Computed values

When CuAlSiTe4 [I-4, no. 82] is calculated with rSCAN, the CBM effective mass is 0.56 m_0.

We ran PBEsol on ordered LaSi0.25Ge0.75 [Cm, no. 8] and found that its compression modulus is 69 GPa.

We ran PET-MAD-S 1.6 (machine-learned potential) on In3Ga3P5As [P3m1, no. 156] and found that its E_form is -0.41 eV per atom.

We ran PBEsol on Ba4Au2AsP [P2/m, no. 10] (remark: doubtful) and found that its direction-averaged hole mass mh (harmonic mean) is 0.772 m_0.

We ran LDA on cubic perovskite TlNiF3 (remark: not the ground state) and found that its total magnetic moment per atom is 0.39 Bohr magnetons per atom. Experiment gives TlNiF3 (6H, P63/mmc) a saturation moment per atom of 0.084 μB (77 K).

When LaNi4Pb [Cmmm, no. 65] (constrained to the LaNi4Ge lattice) is calculated with PBEsol, the N(E) within ~0.2 eV of EF is 0.590 states/eV per atom.

We ran r2SCAN on bismuth monotelluride [Fm-3m, no. 225] ((001) plane strained biaxially by -0.75%) and found that its atomic volume is 33.4 A^3/atom. In experiments on unstrained BiTe (Fm-3m), the volume is 33.85 Å³/atom (diffraction).

When Cs2Rb2HgSb2 [R-3m, no. 166] ((0001) plane strained biaxially by -2%) is calculated with GLLB-SC, the calculated Eg is 2.42 eV.